First-principles data

* trigonal Y3Sc2GaN6 in P3m1, trigonal, biaxially strained by +1.6% in the (11-20) plane: DFT-PBEsol (remark: doubtful: the gap is so narrow that the bands may be inverted) electron effective mass 0.22 m_e
* monoclinic ordered Sn0.5Si0.5O2 in P2, monoclinic, biaxially strained by -1% in the (001) plane: rigid-ion Morse (force field) volume 15.7 Å³/atom
* tetragonal MgAlLuO4 in I4mm, tetragonal: SevenNet-0 (machine-learned potential) lowest optical phonon at the zone centre (negative if imaginary) -332.5 cm⁻¹
* EuSr3Ta2O9 in P-3m1: PBE+U magnetic moment 0.47 μB/atom
* rhombohedral ordered In0.4Ga0.4Al0.2P in R3m, rhombohedral: PBE+D3(BJ) electron effective mass 0.10 m_e
* orthorhombic GeSe2 in Ibam, orthorhombic: HSE06@PBE calculated smallest direct gap 1.741 eV [measured: GeSe2 (P21/c): band gap 2.5 eV (crystalline)]
* SnMoSSe3 in P3m1: PBE+D3(BJ) density 6.254 g/cm³, mean distance to the nearest neighbour 2.600 Å, lattice constant a 3.451 Å, lattice constant c 12.45 Å, mean distance from the Sn site to its 6 nearest neighbours 2.698 Å
* tetragonal Ta2O5 in I4/mmm, tetragonal: DFT (LDA) calculated band gap 1.59 eV [measured: Ta2O5 (Amm2): band gap 4.0 eV (powder, diffuse reflectance)]
* antiperovskite La3InC: DFT-PBE lattice constant a 5.243 Å, density 6.261 g/cm³, mean distance to the nearest neighbour 2.839 Å [measured: a = 5.2 Å (powder X-ray diffraction)]
* orthorhombic NbOsO4 in Cmmm, orthorhombic: DFT-PBEsol density of states within about 0.2 eV of the Fermi level 0.549 states/eV per atom
* CdScGaC2 in P-4m2: DFT (LDA) calculated band gap 0.00 eV
* HfNbO4 in P-4m2: DFT-PBE density of states within about 0.2 eV of the Fermi level 0.657 states/eV per atom